{"compound": "Au4Nb", "space_group": "I4/mmm, tetragonal", "method": "PBEsol", "energy of formation [eV per atom]": -0.1}
{"compound": "AgLuTe2", "space_group": "P-421m, tetragonal", "method": "PBEsol", "energy of formation [eV per atom]": -0.8}
{"compound": "Hf2Nb2Zn", "space_group": "I4/mmm, tetragonal", "method": "optPBE-vdW", "energy of formation [eV per atom]": -0.1}
{"compound": "germanium diselenide", "space_group": "P41212, tetragonal", "experiment": "GeSe2 (P21/c): formation enthalpy -102 kJ/mol (by combustion calorimetry in fluorine)", "method": "vdW-DF-cx", "remark": "doubtful: it includes the strain energy of another functional's geometry", "energy of formation [eV per atom]": -0.1}